DFT results

Within WC, In₅AlN₆ (Cm) (under uniaxial strain of +2.25% in the [100] direction) (remark: doubtful: the gap is so narrow that the bands may be crossed or inverted) is found to have a calculated smallest direct gap of 0.061 eV. Within DFT (PBEsol), VMoZn6 (P4/mmm) (+1.6% biaxial strain in the (100) plane) is found to have a density of states within about 0.2 eV of the Fermi level of 0.316 states/eV per atom, an energy relative to the unstrained cell of 3.757 meV/atom and a mean in-plane stress, positive in tension of 3.481 GPa. Within DFT (PBE), NiCuIn₃ (P3m1) is found to have a resistivity times mean free path, ρλ (along c) of 20.23 10⁻¹⁶ Ω m². TlAlSSe (R3m) (+1.5% biaxial strain in the (0001) plane) was studied in optB88-vdW (remark: without LO-TO splitting), where its highest zone-center phonon equals 342 cm⁻¹. V2H (C2/m) was studied in r2SCAN meta-GGA, where its density of states within about 0.2 eV of the Fermi level equals 0.677 states/eV per atom and its mean Fermi velocity equals 3.615 10⁵ m/s. BaPbSn₂O₆ (Amm2) was studied in GW (G0W0@PBE), where its calculated smallest direct gap equals 2.326 eV. Within rSCAN, Al₄P₃As (I4̄2m) is found to have a calculated band gap of 1.74 eV. Within BLYP, YGaAl₂N₄ (Pm) (keeping the InGaAl₂N₄ lattice) is found to have an electron effective mass of 0.27 electron masses. Within r2SCAN meta-GGA, RuNbO₄ (Cmmm) (biaxially strained by -2.4% in the (001) plane) is found to have a magnetic moment of 0.17 μB per atom. Within DFT (PBEsol), YFe₅ (P6/mmm) is found to have a lattice constant a of 4.898 Å, a lattice constant c of 3.879 Å, a density of 7.585 g/cm³, a mean distance to the nearest neighbour of 2.471 Å, a shortest distance from Fe to its first shell of neighbours of 2.400 Å and a longest distance from Fe to its first shell of neighbours of 2.449 Å. In experiments on it, a = 4.87, c = 4.06 Å (diffraction). Li₂CoMn₃O₈ (R3̄m) (under uniaxial strain of +2% in the [112̄0] direction) was studied in DFT (PBE), where its largest spin moment on one atom equals 2.261 μB, its energy relative to the unstrained cell equals 2.313 meV/atom and its uniaxial stress, positive in tension equals 3.792 GPa. Within DFT (PBEsol), cesium germanium iodide (R3m) (+1% equibiaxial strain in (112̄0), other strain components zero) is found to have a mean distance to the nearest neighbour of 3.038 Å, a shortest distance from I to its first shell of neighbours of 2.763 Å and a longest distance from I to its first shell of neighbours of 2.766 Å. Within DFT (PBEsol), AgCuNiSn (Pmn21) is found to have a density of states within about 0.2 eV of the Fermi level of 0.444 states/eV per atom. Within DFT (PBEsol), PbSiGe₂ (R3m) (under uniaxial strain of -3% in the [11̄00] direction) is found to have a density of states within about 0.2 eV of the Fermi level of 0.161 states/eV per atom, a mean Fermi velocity of 6.337 10⁵ m/s, an energy relative to the unstrained cell of 5.567 meV/atom and a uniaxial stress, positive in tension of -2.135 GPa. MoSeTe (P6̄m2) (biaxially strained by -2% in the (0001) plane) was studied in rev-vdW-DF2, where its volume equals 22.1 Å³ per atom. CuGaTe2 (C2/m) was studied in r2SCAN meta-GGA, where its formation energy equals -0.11 eV per atom. In experiments on CuGaTe2 (I-42d), the formation enthalpy is -168.2 kJ/mol. TaVS5 (I4mm) was studied in r2SCAN meta-GGA, where its density of states within about 0.2 eV of the Fermi level equals 0.553 states/eV per atom. Within PET-OMat-S (machine-learned potential), MnFeAl₂ (P4/mmm) (under uniaxial strain of -1% in the [100] direction) is found to have an energy relative to the unstrained cell of 0.666 meV/atom and a uniaxial stress, positive in tension of -1.693 GPa. Within PET-MAD-S 1.6 (machine-learned potential), Sn3SSe2 (Immm) is found to have a volume of 26.5 Å³ per atom. AlB₂N₃ (Cm) (at a pressure of 2 GPa) was studied in rev-vdW-DF2 (remark: doubtful), where its hole mass (harmonic mean over directions) equals 1.078 m_e. Within MACE-MPA-0 (machine-learned potential), ZrHfN₂ (P4/mmm) is found to have a volume of 11.9 Å³ per atom. Within DFT (PBEsol), LiBiZr2O6 (R3) is found to have a formation energy of -2.70 eV per atom. Within GFN1-xTB (tight binding), CaF2-type nickel disilicide (under uniaxial strain of +1.2% in the [001] direction) is found to have a volume of 15.0 Å³ per atom. In the lab, unstrained NiSi2 (Fm-3m) shows a volume of 13.17 Å³/atom (diffraction). Within PET-OMat-S (machine-learned potential), B2 MnHg is found to have a bulk modulus of 81 GPa.